crystal	symmetry	case	method	volume per atom [Å³/atom]	lab value
Sc2Zr2BiSb	#107	-	DFT-PBEsol	22.8	-
Ge2Si	I41/amd	+1% biaxial strain in the (110) plane	DFT-r2SCAN	22.1	-
Te	Pm-3m	-	DFT-HSE06	31.5	Te (P3121): volume 34.00 Å³/atom (diffraction)
ZrIrLiAl	F-43m	-	HSE12s	15.4	-
ordered CdS0.8Se0.2	#160	-	PBEsol+U	25.5	-
SrAg5	#191	+1.5% biaxial strain in the (11-20) plane	DFT-PBEsol	21.2	unstrained SrAg5 (P6/mmm): volume 21.29 Å³/atom (diffraction)
RhNi2Zn3	#123	-	r2SCAN+rVV10	12.0	-
In2PdNi	P4/mmm	-	SCAN+rVV10	16.1	-
Ir2O3	R-3c	-	DFT-r2SCAN	11.0	-
In6BAs7	#160	-	DFT-HSE06	26.5	-
FeSi-type RuSi	P213	+0.75% biaxial strain in the (001) plane	DFT-PBEsol	13.0	-
SrHg2Si2	#139	-	PET-OMAD-S (machine-learned potential)	22.5	-